In experiments on bulk BiTaO4 (phase not stated), the band gap is 2.6 eV. Within PBEsol, the (110) surface of BiTaO4 (I41/amd) (7.9 Å film) is found to have a theoretical energy gap of 2.98 eV.

the (100) FeCoTe2 surface (Imm2) (9.8 Å film) was studied in PBEsol, where its theoretical energy gap equals 0.00 eV.

Within HSE06, YSb2O4Br (P4/mmm) is found to have a theoretical energy gap of 1.45 eV.

A (100) film of GaAl2As3 (about 10 Å thick ({110} on the underlying cubic axes)) was studied in HSE06@PBE, where its theoretical energy gap equals 1.50 eV.

Within HSE06@PBE, the (100) Ge2Si3 surface (C2/m) (17.1 Å film, hydrogen-capped) is found to have a theoretical energy gap of 1.45 eV.

Within PBE0, Ga2TeS (P-6m2) is found to have a theoretical energy gap of 1.33 eV.

Within PBEsol, RbNaTiO3 (C2/c) is found to have a theoretical energy gap of 3.56 eV.

Within r2SCAN+D4, a nanosheet of BiSbTe3 (R3m) (2 layers) is found to have a theoretical energy gap of 0.75 eV.

Within PBE+D3(BJ), the (11-20) surface of SrBiSbO6 (P312) (10.9 Å film) is found to have a theoretical energy gap of 1.09 eV.

Within PBE0@PBE, BaSrO2 (P4/mmm) is found to have a theoretical energy gap of 4.55 eV.

Within LDA, NaLiNb2O6 (R3) is found to have a theoretical energy gap of 3.11 eV.

In the lab, bulk MnAs (P63/mmc) shows a band gap of 0 eV (metallic, no gap). The (001) surface of MnAs (Pnma) (6.0 Å film) was studied in rev-vdW-DF2, where its theoretical energy gap equals 0.00 eV.

Within HSE06@PBE, a (110)-oriented surface of sinoite (Si2N2O) (18.9 Å film) is found to have a theoretical energy gap of 5.29 eV.

Measurements on In0.5Al0.5P (zincblende random alloy, F-43m) find a smallest direct gap of 2.6 eV (film, low-temperature optical absorption). Within LDA, the (11-20) CuPt-ordered InAlP2 surface (R3m) (4.0 Å film) is found to have a theoretical energy gap of 2.03 eV.

Within HSE06, the (010) SnSi3CGe3 surface (Cm) (3.8 Å film) is found to have a theoretical energy gap of 0.00 eV.

Within LDA, a nanosheet of Pb2Sn2Se5S is found to have a theoretical energy gap of 0.00 eV.